First-principles data

At the DFT (r2SCAN) level, D023 hafnium trialuminide shows an atomic volume of 17 Å3/atom.
At the r2SCAN+D4 level, fluorite-type Al2Cu (Fm-3m) shows an atomic volume of 16 Å3/atom. As measured, Al2Cu (I4/mcm) has a volume of 14.96 Å³/atom (diffraction).
According to PBE+D3(BJ), AlIn<sub>3</sub>N<sub>2</sub>As<sub>2</sub> (Pm) (-0.75% axial strain in the [100] direction) has an atomic volume of 19 Å3/atom.
At the optB88-vdW level, CrVS<sub>2</sub>Se<sub>2</sub> (P3m1) shows an atomic volume of 19 Å3/atom.
At the DFT (PBEsol) level, Ti<sub>12</sub>In<sub>2</sub>TlSn (P-6m2) shows an atomic volume of 17 Å3/atom.
According to DFT (PBE), Pt<sub>2</sub>MnGa (Fm-3m) has an atomic volume of 15 Å3/atom.
According to Tersoff (force field), GeSi<sub>4</sub> (R3m) (+1% axial strain in the [0001] direction) has an atomic volume of 21 Å3/atom.
At the DFT (PBE) level, InGaSb2 (P3m1) shows an atomic volume of 33 Å3/atom.
According to DFT (PBE), DyMn<sub>3</sub>CoB (P6/mmm) has an atomic volume of 13 Å3/atom.
At the PET-MAD-S 1.6 (machine-learned potential) level, B20 cobalt monogermanide (under an applied pressure of 4 GPa) shows an atomic volume of 12 Å3/atom.
At the SCAN level, YAlO3 (R3m) shows an atomic volume of 12 Å3/atom. In experiments on YAlO3 (P63/mmc), the volume is 12.34 Å³/atom (diffraction).
At the DFT (PBEsol) level, CoPtPd<sub>2</sub>Si<sub>4</sub> (Pm) (-1% axial strain in the [010] direction) shows an atomic volume of 14 Å3/atom.
At the SevenNet-l3i5 (machine-learned potential) level, ScBiAl<sub>2</sub>O<sub>6</sub> (R3) (+2% biaxial strain parallel to (0001)) shows an atomic volume of 11 Å3/atom.
At the DFT (r2SCAN) level, LiF (Fm-3m) shows an atomic volume of 8 Å3/atom. As measured, LiF (Fm-3m) has a volume of 8.17 Å³/atom (diffraction).
At the PET-OMAD-S (machine-learned potential) level, SnPbSi (Cm) shows an atomic volume of 31 Å3/atom.
At the DFT (PBE) level, B2 TiAu (Pm-3m) shows an atomic volume of 17 Å3/atom. When it is measured, the volume is 17.23 Å³/atom (diffraction).
According to DFT (r2SCAN), 4H diamond (carbon) (P6<sub>3</sub>/mmc) has an atomic volume of 6 Å3/atom. Experimentally, C (Fd-3m) has a volume of 5.67 Å³/atom (diffraction).
At the DFT (PBE) level, AuInSn3 (Cc) (-0.5% biaxial strain in the (100) plane) shows an atomic volume of 26 Å3/atom.
At the DFT (PBE) level, GeTi3O8 (C2) shows an atomic volume of 24 Å3/atom.
At the rev-vdW-DF2 level, 2H-chromium diselenide shows an atomic volume of 19 Å3/atom.
According to PET-OMat-S (machine-learned potential), Pb<sub>2</sub>Zn<sub>3</sub>S<sub>4</sub>Se (Imm2) has an atomic volume of 26 Å3/atom.
According to DFT (PBEsol), B2 cobalt monoaluminide (Pm-3m) (+1.5% axial strain in the [001] direction) has an atomic volume of 11 Å3/atom.
At the optB88-vdW level, Ni2OSBr2 (Pmm2) shows an atomic volume of 18 Å3/atom.
According to PET-MAD-S 1.6 (machine-learned potential), wurtzite cadmium monosulfide (under an applied pressure of 3 GPa) has an atomic volume of 24 Å3/atom. In the lab, CdS (P63mc) at ambient pressure shows a volume of 25.12 Å³/atom (diffraction).